Simulation summary

| Compound | Space group | System | Functional | Remark | E_vac − E_VBM [eV] | lab value |
|---|---|---|---|---|---|---|
| rock-salt SnSe | Fm-3m | (110) surface, 8.4 Å film | DFT-PBE | - | 4.48 | SnSe (orthorhombic (GeS-type, Pnma)): ionisation energy = 4.92 eV ((100) face, XPS secondary cut-off) |
| AlGaN2 | - | (11-20)-oriented film, about 8 Å thick | DFT-r2SCAN | - | 5.92 | - |
| tetradymite-type Sb2SeTe2 | - | free-standing 2D crystal, 2 layers | DFT (LDA) | - | 5.01 | - |
| stishovite (SiO2) | P42/mnm | (100) surface, 8.5 Å film | HSE06@PBE | - | 10.03 | SiO2 (amorphous): ionisation energy = 9.4 eV |
| In6Te3Se2S | Cm | free-standing 2D crystal, 2 layers | DFT-HSE06 | doubtful | 5.49 | - |
| c-Si | - | (001)-oriented surface, 20.4 Å film, hydrogen-capped | DFT (LDA) | - | 4.92 | - |
| BaTeS2 | P-42_1m | (100)-oriented surface, 14.4 Å film | HSE06@PBE | - | 5.78 | - |
| In2TeSe | Cm | free-standing 2D crystal, 2 layers | DFT (LDA) | doubtful | 5.52 | - |